Compound & Space group & System & Theory & Remark & Result & experiment \\
\hline
rhombohedral LiBiSSe & R3m, #160 & - & r2SCAN & - & conduction-band effective mass 0.25 mₑ & - \\
LiHfNO & P-6m2 & - & MACE-MPA-0 (machine-learned potential) & without LO-TO splitting & maximum zone-center phonon frequency (no LO-TO splitting) 532 cm⁻¹ & - \\
NiAgAl2 & R3m & - & EAM (force field) & - & isotropic shear modulus μ (Hill approximation) 36.17 GPa; Young's modulus (Voigt–Reuss–Hill average) 97.51 GPa; elastic tensor component C11 168.1 GPa; elastic tensor component C12 86.85 GPa; elastic tensor component C13 74.75 GPa; elastic tensor component C33 155.9 GPa & - \\
rhombohedral AlBAs2 & R3m, #160 & ε_biax = +2% in the (0001) plane & PBEsol & - & total energy per atom referenced to zero strain 7.966 meV per atom; mean biaxial stress (tension positive) 3.513 GPa & - \\
orthorhombic AuF2 & Cmce, #64 & under uniaxial strain of +2% in the [001] direction, other dimensions fixed & HISS & - & calculated bandgap energy 0.00 eV & - \\
RbBaAgVSe4 & I-4 & - & PBEsol & - & magnetization M 0.12 μB per atom & - \\
RbKH2 & R3m & - & r2SCAN & - & wavenumber of the lowest-lying optical phonon at the Brillouin zone centre (negative if imaginary) 62.09 cm⁻¹; mean clamped-ion dielectric constant 2.633; directionally averaged long-wavelength refractive index 1.623; signed birefringence (nε − nω) 0.013 & - \\
Nb2Tl & I4/mmm & - & HSE06 & - & density of states within about 0.2 eV of the Fermi energy 0.486 states/eV per atom; average Fermi velocity 5.413 10⁵ m/s & - \\
Si2STe2Se & Cm & - & vdW-DF2 & doubtful & hole effective mass mh* harmonically averaged over directions 1.414 mₑ & - \\
InGa4N5 & Imm2 & - & PET-OMat-S (machine-learned potential) & - & wavenumber of the lowest-lying optical phonon at the Brillouin zone centre (negative if imaginary) 101.6 cm⁻¹; orientation-averaged phonon thermal conductivity at 300 K 71.25 W/(m·K); direction-averaged lattice contribution to the thermal conductivity at 300 K with every element isotopically pure 82.09 W/(m·K) & InGa4N5 (alloy, P63mc): thermal conductivity = 4.7 W/(m K) (film, doped, 125 nm, along c, 295 K, time-domain thermoreflectance) \\
wolframite-type ZnMoO4 & - & uniaxial strain ∥ [001]: +3% & HSE06 & - & wavenumber of the lowest-lying optical phonon at the Brillouin zone centre (negative if imaginary) 73.40 cm⁻¹ & - \\
zincblende Si0.5Ge0.5 & - & +1.5% biaxial strain in (111), no Poisson relaxation & SevenNet-l3i5 (machine-learned potential) & - & total energy per atom referenced to zero strain 5.514 meV per atom; mean biaxial stress (tension positive) 2.585 GPa & - \\
cubic TaCr2Mn & F-43m, #216 & ε_biax = +2.4% in the (111) plane & r2SCAN & - & density of states within about 0.2 eV of the Fermi energy 0.490 states/eV per atom; average Fermi velocity 2.335 10⁵ m/s; total energy per atom referenced to zero strain 15.76 meV per atom; mean biaxial stress (tension positive) 8.177 GPa & - \\
monoclinic ordered Hf0.2Ti0.8S2 & C2/m, #12 & ε_biax = +0.8% in the (001) plane & GW (G₀W₀@r²SCAN) & - & calculated minimum vertical band gap 1.141 eV & - \\
monoclinic Ta2MoCO2 & Pm, #6 & - & r²SCAN+D3(BJ) & - & average volume per atom 11.5 Å³ per atom & - \\
rhombohedral LaFClI & R3m, #160 & +1.5% biaxial strain in (0001), no Poisson relaxation & rVV10 & without LO-TO splitting & maximum zone-center phonon frequency (no LO-TO splitting) 274 cm⁻¹ & - \\
MgLaAg2 & R-3m & - & r2SCAN & - & density of states within about 0.2 eV of the Fermi energy 0.771 states/eV per atom; average Fermi velocity 4.666 10⁵ m/s; direction-averaged Drude plasma frequency 4.930 eV; bare in-plane plasma frequency ωp,ab 5.492 eV; ωp ∥ c 3.549 eV; direction-averaged ρλ 11.61 10⁻¹⁶ Ω m² & - \\
triclinic RbGaBrCl2 & P1, #1 & - & LDA & - & average volume per atom 30.0 Å³ per atom & - \\
tetragonal NbNiSi & P4/nmm, #129 & - & PBEsol & - & wavenumber of the lowest-lying optical phonon at the Brillouin zone centre (negative if imaginary) 148.2 cm⁻¹; 300 K lattice-scattering resistivity in the basal plane 35.28 μΩ cm; c-axis electron-phonon resistivity at 300 K 13.72 μΩ cm; electron-phonon mass enhancement parameter λ 0.326; electron MFP at 300 K 4.734 nm & - \\
tetragonal AlB2N2P & I-4m2, #119 & uniaxial strain ∥ [110]: -3% & PBEsol & - & wavenumber of the lowest-lying optical phonon at the Brillouin zone centre (negative if imaginary) 276.2 cm⁻¹; orientation-averaged phonon thermal conductivity at 300 K 86.77 W/(m·K); lattice thermal conductivity perpendicular to the c axis at 300 K 94.00 W/(m·K); direction-averaged lattice contribution to the thermal conductivity at 300 K with every element isotopically pure 89.63 W/(m·K) & - \\
33R-SiC & R3m & +1.5% biaxial strain in the (0001) plane & r2SCAN & - & static k value 10.1 & unstrained SiC (phase not stated): static permittivity = 10.2 (300 K) \\
Mg4STe2Se & Pm & - & vdW-DF-C09 & - & maximum phonon frequency at Γ (simulation cell) 327.6 cm⁻¹ & - \\
tetragonal CsKS & P42/mmc, #131 & - & PBEsol & - & hole effective mass mh* harmonically averaged over directions 1.774 mₑ; isotropic shear modulus μ (Hill approximation) 5.61 GPa; Young's modulus (Voigt–Reuss–Hill average) 15.21 GPa; elastic tensor component C11 26.63 GPa; elastic tensor component C12 15.24 GPa & - \\
monoclinic BaAs3 & C2/m, #12 & ε_biax = +1.6% in the (001) plane & PBEsol & - & density of states within about 0.2 eV of the Fermi energy 0.107 states/eV per atom; total energy per atom referenced to zero strain 2.989 meV per atom; mean biaxial stress (tension positive) 1.129 GPa & - \\
Sr2PdSe & R-3m & - & PET-OMat-S (machine-learned potential) & - & average volume per atom 31.1 Å³ per atom & - \\
rhombohedral ordered Na0.5Cs0.5CaCl3 & R3, #146 & - & LMBJ & - & conduction-band effective mass 3.92 mₑ & - \\
monoclinic TlVBr6 & C2/m, #12 & - & HSE06 & doubtful: it relaxed to a cell whose proportions differ from the given one's by over 8%; without LO-TO splitting & maximum zone-center phonon frequency (no LO-TO splitting) 239 cm⁻¹ & - \\
tetragonal Au4Sc & I4/m, #87 & - & r²SCAN+SOC & - & density of states within about 0.2 eV of the Fermi energy 0.263 states/eV per atom & - \\
tetragonal Ag2ZnGeTe4 & I-42m, #121 & - & LDA & - & density of states within about 0.2 eV of the Fermi energy 0.138 states/eV per atom & - \\
triclinic ordered Sn0.25Ge0.75O & P1, #1 & - & HSE06 & - & calculated bandgap energy 2.50 eV & - \\
tetragonal AgGaGeO4 & I-4, #82 & - & HSE06 & - & calculated minimum vertical band gap 3.317 eV & - \\
rhombohedral ordered In0.25Al0.75P0.25Sb0.75 & R3m, #160 & - & HSE06 & - & hole effective mass mh* harmonically averaged over directions 0.210 mₑ & - \\